DFT results

CsCl-type CsF (Pm-3m)
functional: r2SCAN shifted to the HSE06 gap
refractive index at long wavelengths: 1.58
electronic permittivity: 2.51
refractive index at 589 nm: 1.60
Abbe number: 76
onset of direct absorption at 1 per μm: 8.28 eV
calculated onset above band gap: 0.29 eV
measured: CsF (Fm-3m): refractive index = 1.506 (at 300 nm), electronic permittivity = 2.16 (293 K)

ScInS2 (P63/mmc)
functional: r2SCAN + spin-orbit coupling
valence spin splitting: 0.00 meV
valence spin splitting coefficient α: 0.00 eV Å
conduction spin splitting: 0.00 meV
conduction spin splitting coefficient α: 0.00 eV Å

NdAgSn (P63mc)
functional: r²SCAN
field gradient Vzz (Ag): 3.87 ×10²¹ V/m²
field gradient's asymmetry (Ag): 0.00
field gradient Vzz (Sn): 5.90 ×10²¹ V/m²
field gradient's asymmetry (Sn): 0.00

Ca2Si5N8 (Cc)
functional: r²SCAN
hole mass (along b): 2.9 m_e
hole mass (at 7° from the normal to the ab plane): 3.6 m_e
hole mass (at 7° from a): 4.7 m_e

KCe(CO3)(PO4) (P21)
functional: r²SCAN
electrons per atom (filled shells, C 2p): 1.4
band centre from the valence band top (filled shells, C 2p): -5.38 eV
electrons per atom (filled shells, P 3p): 1.0
band centre from the valence band top (filled shells, P 3p): -5.16 eV
electrons per atom (filled shells, O 2p): 4.8
band centre from the valence band top (filled shells, O 2p): -2.75 eV

Ca3Ga2GeSi (Imm2)
functional: r²SCAN
states at the Fermi level: 0.24 per eV per atom

Au2InBi2 (P63/mmc)
functional: r2SCAN+rVV10
resistivity times mean free path along worst axis: 20.4 ×10⁻¹⁶ Ω m²

Ca2ZnGe3 (P63/mmc)
functional: r²SCAN
colour CIELAB (L*): 77
colour CIELAB (a*): -3
colour CIELAB (b*): 1
colour CIELAB (C*): 3

La6GeSb2Te3 (C2/m)
functional: r2SCAN+rVV10
states at Fermi level with spin-orbit coupling: 0.38 per eV per atom

CsBa2Cr2F11 (I4/mmm)
functional: r2SCAN+U
largest spin moment within a sphere: 2.39 μB

(NH4)2Pt(C2O4)2·2H2O (P21/c)
functional: r2SCAN+rVV10
electrons per atom (filled shells, N 2p): 4.2
band centre from the valence band top (filled shells, N 2p): -7.38 eV
electrons per atom (filled shells, H 1s): 0.4
band centre from the valence band top (filled shells, H 1s): -7.61 eV
electrons per atom (filled shells, Pt 5d): 8.4
band centre from the valence band top (filled shells, Pt 5d): -1.19 eV

Ti3MoAu (Cmcm)
functional: r²SCAN
nearest neighbours (Ti–Au): 2.72 Å
nearest neighbours (Ti–Mo): 2.72 Å

Rb2K2BeAs2 (R-3m)
functional: r2SCAN+rVV10
distance to the next valence band: 0.00 eV

MgPdAl3 (Pnma)
functional: r²SCAN
nearest neighbours (Pd–Al): 2.49 Å
nearest neighbours (Mg–Pd): 2.79 Å

MnFeN2 (I-42d)
functional: r²SCAN
field gradient Vzz (N): -1.01 ×10²¹ V/m²
field gradient's asymmetry (N): 0.75
quadrupole coupling size (N): 0.501 MHz
highest NQR line (N): 0.470 MHz

La6Ir3Ag (P21/m)
functional: r²SCAN
field gradient Vzz (Ag): -4.23 ×10²¹ V/m²
field gradient's asymmetry (Ag): 0.67

KIn2UBr8 (P2/m)
functional: r2SCAN+rVV10
net moment: 0.00 μB per atom

Sr3Fe2VO9 (P-3m1)
functional: r2SCAN+U
states at the Fermi level per eV per atom of its element (Sr 4d): 0.001
states at the Fermi level per eV per atom of its element (Fe 3d): 0.14
states at the Fermi level per eV per atom of its element (V 3d): 0.037
states at the Fermi level per eV per atom of its element (O 2p): 0.092

Na2Ga2O3 (C2/m)
functional: r²SCAN
electron density of states mass: 0.35 m_e
effective density of conduction states at 300 K: 5.2e+18 per cm³
distance to the next conduction band: 1.83 eV
hole mass: 1.7 m_e
hole density of states mass: 7.6 m_e
effective density of valence states at 300 K: 5.3e+20 per cm³

Li2HgPuCl8 (P2/m)
functional: r2SCAN+rVV10 shifted to the HSE06 gap
refractive index at 589 nm (along b): 1.94
refractive index at 589 nm (at 41° from c): 1.94
refractive index at 589 nm (at 45° from a): 2.15

LaAg6Sn6 (Immm)
functional: r²SCAN
reflectance (450 nm): 64 %
reflectance (550 nm): 67 %
reflectance (633 nm): 68 %
reflectance (650 nm): 68 %

La4Ni3Sn (Pmm2)
functional: r²SCAN
interband ε2 (0.5 eV): 59
interband ε2 (0.75 eV): 46
interband ε2 (1 eV): 31
interband ε2 (1.25 eV): 24
interband ε2 (1.5 eV): 23
interband ε2 (2 eV): 20

RbPb2PuO6 (R3)
functional: r2SCAN+U
energy above hull: 170 meV/atom
density: 7.59 g/cm³

Cu2(PO4)F (C2/c)
functional: r²SCAN
largest spin moment within a sphere: 0.72 μB
best other order less best altermagnet: -5.4 meV per magnetic atom